Simulation summary

compound  symmetry  case  functional  remark  result  experiment
NiSiP2  #115  -  DFT-LDA  -  density of states within about 0.2 eV of the Fermi energy 0.391 states/eV per atom; Fermi-surface average of vF 5.343 10⁵ m/s  -
L10 NiPt  -  -  r2SCAN meta-GGA  -  density of states within about 0.2 eV of the Fermi energy 0.998 states/eV per atom; Fermi-surface average of vF 4.111 10⁵ m/s; spin polarisation near the Fermi level -62.06 %; maximum site-projected spin moment 0.947 μB  Ni0.5Pt0.5 (alloy, Fm-3m): ordered moment 0.28 μB (for Ni, magnetic diffuse neutron scattering)
vanadium diboride (VB2)  #166  -  r2SCAN meta-GGA  -  density of states within about 0.2 eV of the Fermi energy 0.180 states/eV per atom  -
trinickel silicide (Ni3Si)  #225  -  TASK  -  density of states within about 0.2 eV of the Fermi energy 0.599 states/eV per atom; Fermi-surface average of vF 5.021 10⁵ m/s  -
Mo2N  P-31m  -  OFR2  -  density of states within about 0.2 eV of the Fermi energy 0.648 states/eV per atom  -
Ti2PtAl3  #65  -  optB88-vdW  -  density of states within about 0.2 eV of the Fermi energy 0.674 states/eV per atom  -
PdNiCu3  #15  lattice fixed to that of PdAuCu3  r2SCAN+rVV10  -  density of states within about 0.2 eV of the Fermi energy 0.693 states/eV per atom  -
Mn2HgGa  P4/mmm  -  PBEsol+SOC  -  density of states within about 0.2 eV of the Fermi energy 0.631 states/eV per atom; maximum site-projected spin moment 2.836 μB; largest orbital moment magnitude on any atom 0.010 μB  -
GeSeTe  -  isolated sheet, in-plane εxx = εyy = +1%  HSE12s  -  density of states within about 0.2 eV of the Fermi energy 0.340 states/eV per atom; elastic strain energy 0.731 meV/atom; mean in-plane 2D stress (positive = tensile) 0.717 N/m  -
scandium monophosphide (ScP)  #187  -  r2SCAN meta-GGA  -  density of states within about 0.2 eV of the Fermi energy 0.103 states/eV per atom  -
Ba3Mg3In2Ga  #189  +1% (11-20) biaxial strain  r2SCAN+SOC  -  density of states within about 0.2 eV of the Fermi energy 0.850 states/eV per atom; elastic strain energy 0.825 meV/atom; average in-plane stress (tensile positive) 0.432 GPa  -
Fe4Cd3Ge  #123  -  HSE06 hybrid DFT  doubtful: it relaxed to a cell whose proportions differ from the given one's by over 8%  density of states within about 0.2 eV of the Fermi energy 0.348 states/eV per atom; spin polarisation near the Fermi level -27.78 %; maximum site-projected spin moment 3.310 μB  -